DFT results

* MnO [P6₃mc], cell parameters taken from CdO: DFT-HSE06 largest on-site spin moment 4.603 μ_B [measured: unstrained MnO (Fm-3m): ordered moment = 5 μB (for Mn, neutron diffraction)]
* Cr₄AgHgSe₈ [F-43m], up-up-down-down magnetic structure: DFT (LDA) largest on-site spin moment 2.658 μ_B, magnetic energy difference ΔE vs. the FM-start calculation 82.15 meV per Cr atom
* PbMn2F6 [P-31m], spins ferromagnetic: DFT-PBEsol largest on-site spin moment 4.540 μ_B
* Ba3NiO4 [R-3c]: TASK largest on-site spin moment 1.432 μ_B
* La₂FeZnO₆ [R-3]: DFT-HSE06 (remark: doubtful: the run may have ended in a false, metastable or unconverged electronic or spin state) largest on-site spin moment 2.124 μ_B
* CrBO₄ [I-4]: r2SCAN-L largest on-site spin moment 0.970 μ_B, median optical transition energy 4.162 eV
* RbPrSe2 [R-3m], at 2 GPa: DFT-HSE06 largest on-site spin moment 1.982 μ_B
* Nb2MnFeIr2Al2 [P-4m2], +1.5% biaxial strain in the (001) plane, other dimensions held: HISS (remark: doubtful: the cells may be in different spin or electronic states, so their differences needn't come from the stated change) largest on-site spin moment 2.842 μ_B
* Na₂CuF₄ [P2₁/c]: rSCAN largest on-site spin moment 0.761 μ_B
* NiO [Pm-3m]: N12-SX (remark: not the ground state) largest on-site spin moment 1.511 μ_B [measured: NiO (rock salt, Fm-3m): ordered moment = 2 μB (for Ni)]
* cubic CsFeO₂: DFT-HSE06 (remark: not the ground state) largest on-site spin moment 4.175 μ_B [measured: CsFeO2 (Pbca): ordered moment = 3.9 μB (for Fe, neutron powder diffraction)]
* CaMn2O3 [Immm]: DFT-HSE06 largest on-site spin moment 4.575 μ_B
* inverse Heusler Mn₂CoAl: HSE12 (remark: doubtful) largest on-site spin moment 3.879 μ_B
* SrMg₂NiF₈ [P2/m], up-up-down spin configuration: DFT-r2SCAN largest on-site spin moment 1.731 μ_B, relative energy E_rel (ferromagnetic start = 0) -0.320 meV per Ni atom
* Sr₂FeMoS₆ [Fm-3m]: DFT-PBEsol (remark: doubtful) largest on-site spin moment 2.688 μ_B
* NiTiO₃ [R32], R32 chemical order, 88% hetero-pairs: DFT-HSE06 (remark: not the ground state) largest on-site spin moment 1.701 μ_B [measured: NiTiO3 (R-3): ordered moment = 2.25 μB (powder, for Ni, neutron diffraction)]
* RbMnSb [P4/nmm], on the lattice of RbMnBi: DFT-r2SCAN largest on-site spin moment 4.430 μ_B [measured: unstrained RbMnSb (P4/nmm): ordered moment = 4.22 μB (for Mn, at 9.9 K, by neutron diffraction)]
* Ba₂PrRuO₆ [P4/mmm], +1.5% uniaxial strain parallel to [100]: DFT-HSE06 largest on-site spin moment 1.504 μ_B [measured: unstrained Ba2PrRuO6 (P21/c): ordered moment = 2.2 μB (for Pr, give or take 0.1, at 7 K, by neutron diffraction)]
* RbFeO₆I [P312], at p = 5 GPa: DFT-PBEsol largest on-site spin moment 1.672 μ_B
* KMnF₃ [I4/mcm], +3% uniaxial strain parallel to [001]: HSE12 (remark: not the ground state) largest on-site spin moment 4.667 μ_B [measured: unstrained KMnF3 (Pnma): ordered moment = 4.8 μB (for Mn, 10 K, neutron powder diffraction)]
* ErTlS₂ [R-3m]: HISS largest on-site spin moment 2.997 μ_B
* Mg₃MnO₄ [Pmmm], (010) plane strained biaxially by -1.6%: DFT (LDA) largest on-site spin moment 4.058 μ_B, MAE (positive for easy axis) -0.001 meV atom⁻¹, E_MCA/V (easy axis positive) -0.012 MJ/m³, orbital magnetic moment of the most magnetic element 0.002 μ_B, energy difference ΔE with respect to the unstrained lattice 5.096 meV atom⁻¹, ⟨σ_∥⟩ (tension positive) -5.707 GPa
* RhSeSO₈ [Cm], at p = 8 GPa: DFT (LDA) largest on-site spin moment 0.488 μ_B
* wolframite-type NiMoO₄, 120° spin spiral: DFT (LDA) largest on-site spin moment 1.165 μ_B, relative energy E_rel (ferromagnetic start = 0) -66.14 meV per Ni atom [measured: NiMoO4 (C2/m): ordered moment = 1.62 μB (for Ni, 1.5 K, neutron powder diffraction)]
* KCrF6 [R-3], spins up-up-down: DFT-r2SCAN largest on-site spin moment 0.849 μ_B, magnetic energy difference ΔE vs. the FM-start calculation 0.518 meV per Cr atom
* BaFeIrO₆ [P312], at p = 1.5 GPa: DFT (LDA) largest on-site spin moment 1.466 μ_B
* CuGeF₄ [C2/c], at p = 3 GPa: DFT (LDA) largest on-site spin moment 0.709 μ_B
* PtMn [P4/mmm], (100) plane strained biaxially by +3%: HSE03 largest on-site spin moment 4.319 μ_B [measured: unstrained PtMn (P4/mmm): ordered moment = 4.3 μB (for Mn, at room temperature)]
* Ge₂MnSe₄ [C2/m], parallel magnetic moments: LDA (VWN) largest on-site spin moment 2.703 μ_B
* CoIn₂TiO₆ [R3], (0001) plane strained biaxially by +0.75%: DFT-PBEsol largest on-site spin moment 2.520 μ_B, energy difference ΔE with respect to the unstrained lattice 1.156 meV atom⁻¹, ⟨σ_∥⟩ (tension positive) 2.400 GPa
* Cs2LiCrF6 [P-3m1]: DFT-HSE06 (remark: doubtful: differences from other cells or methods may come from unequal k-meshes, smearings or other settings) largest on-site spin moment 2.380 μ_B
* Cs₂UCl₆ [P-3m1]: DFT-PBEsol largest on-site spin moment 1.842 μ_B